1. LuNi2Ge2 (space group I4/mmm), (100) surface, 6.0 Å film: DFT (PBE) mean density of states in a window of roughly ±0.2 eV centred on EF 0.670 states/eV per atom
2. ordered Ge0.25Si0.75O2 (space group #65), neutral O vacancy (VO) (site 1 of 3), relative to the pure elements, supercell of 24 atoms: MACE-MPA-0 (machine-learned potential) defect formation enthalpy ΔHf 5.81 eV
3. HfZrSi2 (space group Pmn21), (100) surface, 3.8 Å film: DFT (r2SCAN) mean density of states in a window of roughly ±0.2 eV centred on EF 0.465 states/eV per atom
4. ordered InP0.6As0.4 (space group #160): DFT (PBEsol) E_form -0.20 eV atom⁻¹
5. FePtGa2 (space group #123): SevenNet-0 (machine-learned potential) (remark: without LO-TO splitting) highest phonon wavenumber at q = 0 (without LO–TO splitting) 217 cm-1
6. NbVO4 (110) (space group #109), 7.0 Å thin film: DFT (PBEsol) E_vac − EF 5.27 eV
7. orthorhombic NiGe (space group Pnma): MACE-MPA-0 (machine-learned potential) E_form -0.31 eV atom⁻¹
8. chalcopyrite copper indium diselenide: DFT (r2SCAN) V/N 24.6 Å^3/atom; vs expt.: volume = 24.29 Å³/atom (diffraction)
9. In3GaSe3Te, 2D sheet: DFT (r2SCAN) (remark: doubtful) EA 3.90 eV
10. FeTi2O4 (space group #227): DFT (PBEsol) net magnetic moment μ 0.37 μB per atom
11. CuNiS2 (space group #156), Pt dopant on a Ni site (PtNi) (site 3 of 3), 1 of 9 replaced: DFT (PBE) (remark: doubtful: it includes the strain energy of another functional's geometry) substitution energy 0.43 eV
12. Hf2ZrW3N6 (space group #143): rSCAN mean density of states in a window of roughly ±0.4 eV centred on EF 0.151 states/eV per atom
13. MoP2 (molybdenum diphosphide) (space group #36): DFT (PBE) a-axis lattice constant 3.159 Å, cell parameter along the b axis 11.23 Å, cell parameter along the c axis 5.008 Å; vs expt.: a = 3.145, b = 11.184, c = 4.984 Å (X-ray powder diffraction, on the paper's own axes)
14. TiNbSi4 (space group Pmma), (100) surface, 3.6 Å film: DFT (PBEsol) average nearest-neighbor distance ⟨dNN⟩ 2.449 Å, slab thickness between the outermost nuclei 2.213 Å, closest atom–atom distance 2.373 Å
15. Ni2Cu5 (space group C2/m): MACE-MPA-0 (machine-learned potential) bulk elastic modulus 143 GPa
16. AlBP2 (100) (space group #12), 5.9 Å thin film: DFT (PBEsol) E_vac − EF 4.82 eV
17. Ba4HfSnPb2O12 (space group #139): DFT (PBEsol) (remark: doubtful: the cell and its end members may not have kept one structure) alloy formation enthalpy from the P4/mmm parent compounds Ba2HfPbO6 and Ba2SnPbO6 -8.026 meV atom⁻¹
18. CoPtAl2 (space group Pmc21), (010) surface, 20.6 Å film: DFT (r2SCAN) mean density of states in a window of roughly ±0.2 eV centred on EF 0.642 states/eV per atom
19. Li2PbGeS4 (100) (space group #121), 13.0 Å thin film: DFT (r2SCAN) EA 4.18 eV
20. ordered Ge0.5Si0.5C (space group #156), neutral C vacancy (VC) (next to 4 Ge), biaxially strained by -1% in the (0001) plane, cell of 32 atoms: DFT (PBEsol) (remark: doubtful) total spin magnetic moment of the cell 0.433 μB, highest spin moment of any atom 0.111 μB
21. NaCl (table salt), (001) face, 11.2 Å thin film: DFT (PBEsol) calculated direct band gap 5.028 eV; vs expt.: bulk NaCl (Fm-3m): band gap = 8.8 eV (single crystal, approximate, from Wannier-Mott exciton series limit)
22. TaNbMoP3 (space group #38): DFT (r2SCAN) E_form -0.92 eV atom⁻¹
23. HfSnSe4 (space group Pc): DFT (PBE) avg. distance from Sn to its 7 NNs 2.996 Å
24. rutile titania (space group #136), Cl dopant on an O site (ClO), 1 of 16 replaced: MACE-MPA-0 (machine-learned potential) substitution energy 2.84 eV